{"compound": "beta-AuSe", "method": "rev-vdW-DF2", "formation energy from the elements [eV atom⁻¹]": -0.06, "lab value": "formation enthalpy -1.9 kcal/mol (α, 298 K)"}
{"compound": "InSiP", "space_group": "Imm2, No. 44", "method": "r2SCAN+rVV10", "D_calc [g/cm^3]": 4.11, "signed distance to the hull of all other phases (positive above) [meV/atom]": 53, "cohesive energy [eV atom⁻¹]": 3.85}
{"compound": "SrSiTeO6", "space_group": "P312, No. 149", "system": "(2-1-12) face", "method": "r²SCAN", "ionisation energy [eV]": 6.54}
{"compound": "AgCuZnGeTe4", "space_group": "I-4, No. 82", "method": "an optimally tuned hybrid (PBE-based, with a spin-orbit correction)", "excess of the minimum direct energy gap over E_g as predicted by the optimally tuned hybrid [eV]": 0.00}
{"compound": "MgNiF6", "space_group": "R-3, No. 148", "method": "r2SCAN+U", "B_0 [GPa]": 46}
{"compound": "In2Se3", "space_group": "P-3m1, No. 164", "method": "r2SCAN+rVV10", "D_calc [g/cm^3]": 5.97, "signed distance to the hull of all other phases (positive above) [meV/atom]": 21, "cohesive energy [eV atom⁻¹]": 3.32, "lab value": "In2Se3 (phase not stated): cohesive energy 3.05 eV per atom (heats of formation); In2Se3 (α): density 5.77 g/cm³ (X-ray density)"}
{"compound": "Hf5Rh2In4", "space_group": "Pbam", "system": "(120) surface", "method": "r²SCAN", "surface energy σ [J/m2]": 1.65}
{"compound": "zinc-blende CdTe", "space_group": "F-43m, No. 216", "method": "B3LYP", "mean atomic volume [A^3/atom]": 37.3, "lab value": "volume 34.01 Å³/atom (diffraction)"}
{"compound": "CaIr2Ga2", "space_group": "P4/nmm, No. 129", "method": "r²SCAN", "D_calc [g/cm^3]": 10.31, "signed distance to the hull of all other phases (positive above) [meV/atom]": -31, "cohesive energy [eV atom⁻¹]": 5.06, "total density of states (TDOS) at E_F [per eV per atom]": 0.32}
{"compound": "CsPd2Sb", "space_group": "Pmmn, No. 59", "method": "r2SCAN+rVV10", "theoretical E_g [eV]": 0.00}
{"compound": "LiThIr4", "space_group": "F-43m, No. 216", "method": "r²SCAN", "remark": "the magnetic order is undecided", "net magnetization [μ_B/atom]": 0.09}
{"compound": "CsGaSe3", "space_group": "P21/c, No. 14", "method": "r2SCAN+rVV10", "B_0 [GPa]": 15}